Formula	Space group	Theory	Calculated bandgap energy [eV]	experimental value
LuNiAs	Pnma	r²SCAN	0.00	-
defect pyrochlore CsTaTeO6	Imma	HSE	4.18	-
monoclinic Pd7Al13	Pm	r²SCAN	0.00	-
zircon-type LuVO4	I41/amd	DD-r2SCANH with spin-orbit coupling	5.45	band gap = 3.87 eV (luminescence excitation spectra)
monoclinic Ni19FeO20	C2/c	r2SCAN+U	2.20	-
CuTi8Sn7F48	P4/m	r²SCAN	0.46	-
monoclinic Ca8Ge15OsO40	Pm	r2SCANh	1.66	-
rhombohedral NaCaLa4Pt6As6	R-3	r²SCAN	0.00	-
monoclinic CuGaSnSeS3	C2/m	HSE	1.36	-
rhombohedral AgIrS2	R-3m	r2SCAN+rVV10	1.06	-
tetragonal HfSn2O6	P42/mnm	HSE	4.15	-
CuSe	P63mc	HSE	0.00	-